Calculated properties

Task: estimate the r2SCAN+SOC result for PdNi₂AgSn₂ (#65) (biaxially strained by +1.6% in the (100) plane).
Answer: volume 18.1 Å^3/atom

Q: What does N12 give for CdHg₆Se₅Te₂ (#160)?
A: The volume is 31.1 Å^3/atom.

Q: What does PET-OMAD-S (machine-learned potential) give for La₆MoS₁₂ (#148)?
A: The volume is 25.4 Å^3/atom.

Task: estimate the r²SCAN result for Ga2TaSbO8 (Cmmm).
Answer: volume 10.8 Å^3/atom

Task: estimate the rev-vdW-DF2 result for CaSn2Se2S (Amm2).
Answer: volume 26.9 Å^3/atom

Measurements on SrSnP2O8 (C2/c) find a volume of 13.23 Å³/atom (293 K, diffraction).
Q: What does GGA-PBEsol give for SrSnP₂O₈ (#12)?
A: The volume is 13.3 Å^3/atom.

Q: What does GGA-PBEsol give for AlGa₃TiO₈ (#8) (at 5 GPa)?
A: The volume is 10.6 Å^3/atom.

Q: What does BLYP give for Al2NP (P3m1) (+0.5% biaxial strain in the (0001) plane)?
A: The volume is 16.2 Å^3/atom.

Task: estimate the GGA-PBEsol result for IrAsTe (#31) (biaxially strained by -2% in the (100) plane).
Answer: volume 19.8 Å^3/atom

In the lab, NiS (P63/mmc) shows a volume of 13.60 Å³/atom (diffraction).
Task: estimate the GGA-PBEsol result for α-nickel sulphide (#194).
Answer: volume 12.7 Å^3/atom

Task: estimate the GGA-PBEsol result for ordered GaP₀.₈₇₅As₀.₁₂₅ (#216).
Answer: volume 20.4 Å^3/atom

Q: What does HSE give for ordered In₀.₅Ga₀.₅P₀.₅Sb₀.₅ (#25)?
A: The volume is 27.1 Å^3/atom.

Task: estimate the r2SCAN+D3(BJ) result for Pt2Cu3 (R-3m) (+1.2% biaxial strain in the (0001) plane).
Answer: volume 13.2 Å^3/atom

Measurements on FeVO4 (Cmcm) find a volume of 11.86 Å³/atom (diffraction).
Q: What does HSE give for FeVO4 (F222)?
A: The volume is 10.9 Å^3/atom.

Q: What does PET-OMat-S (machine-learned potential) give for LuNi₄Au (#216)?
A: The volume is 13.7 Å^3/atom.

Experimentally, PbSe (Fm-3m) has a volume of 28.71 Å³/atom (diffraction).
Task: estimate the DFT-LDA result for rock-salt PbSe (Fm-3m).
Answer: volume 27.5 Å^3/atom

Q: What does GGA-PBEsol give for Cu₂AlSi₂ (#164)?
A: The volume is 14.5 Å^3/atom.

Q: What does r²SCAN give for BaGaGe (#187)?
A: The volume is 27.7 Å^3/atom.

Task: estimate the MACE-MPA-0+D3(BJ) (machine-learned potential) result for ordered CsTa₀.₅Nb₀.₅O₃ (#38).
Answer: volume 16.0 Å^3/atom

Measurements on PbFI (P4/nmm) find a volume of 26.33 Å³/atom (293 K, diffraction).
Task: estimate the vdW-DF3-opt1 result for PbFI (#129) (remark: doubtful: it relaxed to a cell whose proportions differ from the given one's by over 8%).
Answer: volume 26.0 Å^3/atom

Task: estimate the HSE06+D3 result for TiP₂O₆F₂ (#164) (biaxially strained by +1.5% in the (0001) plane).
Answer: volume 13.0 Å^3/atom

Q: What does GGA-PBEsol give for Au₂ZnSnSe₃S (#8)?
A: The volume is 24.4 Å^3/atom.

Task: estimate the HSE result for Nb4VCrC2N4 (Cm).
Answer: volume 10.0 Å^3/atom

Q: What does PET-OMAD-S (machine-learned potential) give for ordered Ga₀.₂₅Al₀.₇₅Sb (#121)?
A: The volume is 29.0 Å^3/atom.

Q: What does r2SCAN0 give for Hg2GeSiSb4 (I-4)?
A: The volume is 30.2 Å^3/atom.

Q: What does r2SCAN+SOC give for Nb₃Al₅As (#5)?
A: The volume is 16.4 Å^3/atom.

Q: What does GGA-PBEsol give for BSi₂As (#122) (at 4.5 GPa)?
A: The volume is 15.5 Å^3/atom.

Experiment gives ZrPd3 (P63/mmc) a volume of 15.74 Å³/atom (diffraction).
Task: estimate the optB88-vdW result for ZrPd₃ (#221).
Answer: volume 16.3 Å^3/atom

Task: estimate the HSE result for Ga₄AlBN₆ (#146) (at 6 GPa).
Answer: volume 9.9 Å^3/atom

Q: What does DFT-LDA give for Hf₂GaC (#160)?
A: The volume is 15.6 Å^3/atom.

Q: What does r²SCAN give for RhTeS₂ (#12) (biaxially strained by +1.6% in the (001) plane)?
A: The volume is 21.7 Å^3/atom.

Task: estimate the GGA-PBEsol result for BaLaAuS₂Se (#63).
Answer: volume 26.3 Å^3/atom